Compound & Symmetry & System & Theory & Remark & Highest-frequency Γ mode without LO–TO splitting [cm^-1] & lab value \\
\hline
MgLaAlO$_{4}$ & I4mm & - & SevenNet-0 (machine-learned potential) & without LO-TO splitting & 814 & - \\
CuPt-ordered In$_{0.5}$Ga$_{0.5}$As & R3m & - & PBE & without LO-TO splitting & 238 & - \\
EuZn2CSe & P3m1 & - & MACE-MPA-0 (machine-learned potential) & without LO-TO splitting & 437 & - \\
sellaite (magnesium fluoride) & - & -4.5% axial strain along [100] at fixed cross-section & WC & without LO-TO splitting & 529 & unstrained MgF2 (P42/mnm): highest zone-centre phonon = 515 cm⁻¹ (polarized Raman scattering at room temperature) \\
RuCu & C2/m & - & MACE-MPA-0 (machine-learned potential) & without LO-TO splitting & 196 & - \\
molybdenum ditelluride & - & 2D form, both in-plane lattice constants changed by -0.5% & CHGNet 0.3.0 (machine-learned potential) & without LO-TO splitting & 255 & - \\
rock-salt ScS & Fm-3m & - & WC & without LO-TO splitting & 321 & - \\
MgGeN2 & R-3m & +2% biaxial strain in the (0001) plane & MACE-MPA-0+D3(BJ) (machine-learned potential) & without LO-TO splitting & 612 & - \\